First-principles data

According to HISS, the point defect Vac_Cl× (site 2 of 2) in monoclinic MoO2Cl2 (molybdenum dichloride dioxide) (Cc, #9) (30 atoms/cell) (remark: doubtful) has a calculated largest gap near E_F of 2.260 eV.
At the HSE06 hybrid DFT level, the point defect Pb_Ga (site 4 of 4) in orthorhombic Ga7P5As2 (Imm2, #44) (substituted fraction x = 1/14) shows a calculated largest gap near E_F of 0.880 eV and a calculated HOMO-LUMO energy gap ΔE_HL of 0.000 eV.
According to MS0, a neutral I vacancy in Cd4AsSe2I (I-42m) (32-atom cell) has a calculated largest gap near E_F of 0.537 eV and a calculated HOMO-LUMO energy gap ΔE_HL of 0.000 eV.
According to HSE06 hybrid DFT, Ga substituting for Cd in Pb4CdS5 (I4) (1 in 4) has a calculated largest gap near E_F of 1.453 eV and a calculated HOMO-LUMO energy gap ΔE_HL of 0.000 eV.
According to DSH, the point defect Pb_V in orthorhombic Zn3V2O8 (zinc orthovanadate) (Cmce, #64) (substituted fraction x = 1/4) has a calculated largest gap near E_F of 1.742 eV, a calculated HOMO-LUMO energy gap ΔE_HL of 1.006 eV, a net spin magnetization integrated over the cell of 1 μB and a largest local magnetic moment (spin contribution) of 0.484 μB. When undoped Zn3V2O8 (Cmce) is measured, the band gap is 2.96 eV (powder, UV-vis absorption edge with integrating sphere).
According to DFT-LDA, monoclinic V3Ba2O9 (P21, #4) has a calculated largest gap near E_F of 1.908 eV and a calculated HOMO-LUMO energy gap ΔE_HL of 0.021 eV.
According to HSE06 hybrid DFT, monoclinic CuMgKS2 (P2/c, #13) has a calculated largest gap near E_F of 3.744 eV and a calculated HOMO-LUMO energy gap ΔE_HL of 3.744 eV.
At the HSE06 hybrid DFT level, monoclinic Zn4CdMg3S8 (Cm, #8) shows a calculated largest gap near E_F of 3.345 eV and a calculated HOMO-LUMO energy gap ΔE_HL of 3.345 eV.